Calculated properties

Compound	Space group	Case	experiment	Method	Remark	Result
orthorhombic CoSb2	-	-	-	LDA	-	density of states within about 0.2 eV of the Fermi level 0.318 states/eV per atom
diamond cubic Si	Fd-3m	-	bulk modulus 99 GPa (diamond)	SevenNet-l3i5 (machine-learned potential)	-	bulk modulus 92 GPa
Ge2Y2O5	P-3m1	-	-	rev-vdW-DF2	-	volume 14.7 Å³ per atom
IrSn2	Fm-3m	-	-	PBEsol	without LO-TO splitting	top optical phonon 152 cm⁻¹
alpha-Al2O3	R-3c	-3.6% biaxial strain in the (0001) plane	-	LDA	-	mean electron mass 0.42 electron masses
GaAlPSb	I212121	+1.8% shear strain between [100] and [001]	-	PBE	-	hole mass (harmonic mean over directions) 0.145 m_e; energy relative to the unstrained cell 1.153 meV/atom; shear stress 0.811 GPa
SrAu2S4	I41/a	-	-	SevenNet-0 (machine-learned potential)	-	shear modulus (Hill average) 10.63 GPa; Young's modulus (Hill average) 29.78 GPa; elastic constant C11 58.16 GPa; elastic constant C12 33.73 GPa; elastic constant C13 47.90 GPa; elastic constant C33 111.4 GPa
2H-SnS2	P-3m1	+2.4% biaxial strain in the (0001) plane, other dimensions held	unstrained SnS2 (P-3m1): highest zone-centre phonon 339 cm⁻¹ (single crystal, room-temperature far-infrared reflectivity)	PBE+D3(BJ)	without LO-TO splitting	top optical phonon 319 cm⁻¹
Nb2O5	I4/mmm	at 2 GPa	Nb2O5 (C2/c) at ambient pressure: volume 11.91 Å³/atom (diffraction)	CHGNet 0.3.0 (machine-learned potential)	-	volume 19.3 Å³ per atom
NiWO4	P2/c	-	highest zone-centre phonon 892 cm⁻¹ (monoclinic wolframite, single crystal, 300 K, polarized Raman scattering)	SevenNet-l3i5 (machine-learned potential)	not the ground state; without LO-TO splitting	top optical phonon 846 cm⁻¹
zinc-blende CdTe	F-43m	-	band gap 1.43 eV (zincblende, 298 K)	PBE0	-	calculated band gap 1.94 eV
Ge2Si3	Cm	at 3 GPa	-	HSE06	-	calculated smallest direct gap 1.479 eV
BaMgTe4	P21/c	-	-	PBE	-	volume 36.5 Å³ per atom
W3MoO12	Amm2	+1.2% uniaxial strain along [010]	-	PBE0@PBE	-	calculated smallest direct gap 2.600 eV
TiO2	P42/nmc	-	TiO2 (anatase, I41/amd): band gap 3.28 eV (commercial powder, 9 m2/g)	rVV10	-	calculated band gap 2.49 eV
In5PAs4	R3m	-	-	GFN1-xTB (tight binding)	without LO-TO splitting	top optical phonon 336 cm⁻¹